Computed values

VNO$_{2}$Cl$_{6}$ (Cmmm, orthorhombic) was studied in LDA+U (remark: doubtful), where its hole effective mass (harmonic mean over directions) equals 1.158 m0.

Within rev-vdW-DF2, Sc$_{2}$MgGeO$_{5}$ (P3m1, trigonal) is found to have a hole effective mass (harmonic mean over directions) of 3.194 m0 and a median of the energy distribution of optical transitions of 6.303 eV.

2H-WSe$_{2}$ (P6$_{3}$/mmc, hexagonal) (sheared by +1.12% between the [11$\bar{2}$0] and [1$\bar{1}$00] axes) was studied in GFN1-xTB (tight binding), where its hole effective mass (harmonic mean over directions) equals 0.770 m0, its energy relative to the unstrained structure equals 0.586 meV atom⁻¹ and its shear stress equals 0.884 GPa. Experimentally, WSe2 (monolayer, P63/mmc) has a hole mass of 0.45 m_e (monolayer, temperature dependence of Shubnikov-de Haas oscillation amplitude).

Ti2SnPtS8 (P3m1) was studied in SCAN, where its hole effective mass (harmonic mean over directions) equals 1.774 m0.

Sn2MgO3 (Pmn21) was studied in rev-vdW-DF2, where its hole effective mass (harmonic mean over directions) equals 0.551 m0.

Within AM05, Li$_{2}$CsICl$_{2}$ (I$\bar{4}$2m, tetragonal) (remark: doubtful) is found to have a hole effective mass (harmonic mean over directions) of 4.085 m0.

lithium niobate-type ZnGeO$_{3}$ (at p = 3 GPa) was studied in r2SCAN, where its hole effective mass (harmonic mean over directions) equals 2.455 m0.

Within r2SCAN, NaTiPO$_{5}$ (C2/c, monoclinic) (remark: doubtful) is found to have a hole effective mass (harmonic mean over directions) of 1.919 m0.

Sn$_{3}$ZnO$_{4}$ (tin zinc oxide) (Amm2, orthorhombic) was studied in LDA, where its hole effective mass (harmonic mean over directions) equals 0.676 m0.

C10H8BrSb3O2 (P21/m) was studied in r²SCAN+D3(BJ), where its hole effective mass (harmonic mean over directions) equals 0.649 m0.

ZnAl$_{2}$HfN$_{4}$ (zinc aluminum hafnium nitride) (I$\bar{4}$2m, tetragonal) was studied in HSE06 (remark: doubtful), where its hole effective mass (harmonic mean over directions) equals 1.632 m0.

Within r2SCAN, Cs2CAs2 (I4/mmm) is found to have a hole effective mass (harmonic mean over directions) of 1.008 m0 and a median of the energy distribution of optical transitions of 2.967 eV.

Within HSE06, CsBrCl$_{2}$ (P6$_{3}$/mmc, hexagonal) (+1% biaxial strain parallel to (0001)) (remark: doubtful) is found to have a hole effective mass (harmonic mean over directions) of 2.466 m0.

Within WC, CaZn$_{2}$S$_{3}$ (calcium zinc sulfide) (C2/m, monoclinic) is found to have a hole effective mass (harmonic mean over directions) of 0.513 m0.

A two-dimensional (2D) nanosheet of Ge$_{2}$Bi$_{2}$Se$_{5}$ was studied in revTPSS (remark: doubtful), where its hole effective mass (harmonic mean over directions) equals 0.894 m0.

HfTi$_{3}$O$_{8}$ (hafnium titanium oxide) (Immm, orthorhombic) (uniaxial strain ∥ [100]: +0.8%) was studied in r2SCAN, where its hole effective mass (harmonic mean over directions) equals 2.135 m0, its energy relative to the unstrained structure equals 0.864 meV atom⁻¹ and its uniaxial tensile stress (negative in compression) equals 3.149 GPa.

P3Cl14Br (I4/m) (-2% uniaxial strain along [110]) was studied in PBEsol (remark: doubtful), where its hole effective mass (harmonic mean over directions) equals 3.710 m0.

K$_{4}$Au$_{2}$PBi (Amm2, orthorhombic) (uniaxial strain ∥ [100]: -1%) was studied in PBEsol (remark: doubtful), where its hole effective mass (harmonic mean over directions) equals 1.184 m0.

CaInAlSe$_{4}$ (calcium indium aluminum selenide) (I$\bar{4}$, tetragonal) (+1% biaxial strain parallel to (100)) was studied in LDA (remark: doubtful), where its hole effective mass (harmonic mean over directions) equals 1.207 m0.

Al5PAs3Sb (Imm2) (on the lattice of Ga5PAs3Sb) was studied in r2SCAN (remark: doubtful), where its hole effective mass (harmonic mean over directions) equals 0.301 m0.

Ca$_{4}$PdS$_{6}$ (calcium palladium sulfide) (R$\bar{3}$c, rhombohedral) was studied in mBJ (remark: doubtful), where its hole effective mass (harmonic mean over directions) equals 0.768 m0.

Within BEEF-vdW, monoclinic S4 Se1 Sr3 Te1 Zn3 (C2) is found to have a hole effective mass (harmonic mean over directions) of 0.610 m0.

Within r2SCAN, Cs$_{2}$AuSb (cesium gold antimonide) (Cmcm, orthorhombic) is found to have a hole effective mass (harmonic mean over directions) of 1.253 m0, a modulus of rigidity (Hill average) of 4.71 GPa, a VRH-averaged elastic modulus E of 12.74 GPa, an isotropic Poisson ratio (VRH) of 0.351 and a polycrystalline longitudinal sound velocity of 1.902 km/s.

SnZnSSe (P3m1, trigonal) ((0001) plane strained biaxially by +3%, remaining dimensions unchanged) was studied in TASK, where its hole effective mass (harmonic mean over directions) equals 0.615 m0.